1. zinc-blende ZnSe (F-43m), +2% biaxial strain in the (110) plane: GGA-PBEsol shear modulus (Hill average) 28.53 GPa, Young's modulus (Hill average) 73.65 GPa, energy relative to the unstrained cell 5.771 meV/atom, mean in-plane stress, positive in tension 2.313 GPa, Poisson's ratio (Hill average) 0.291 [experimental value: unstrained ZnSe (F-43m): shear modulus = 28.5 GPa (polycrystal), Young's modulus = 69 GPa, Poisson's ratio = 0.306 (polycrystal, ultrasonic pulse-echo overlap)]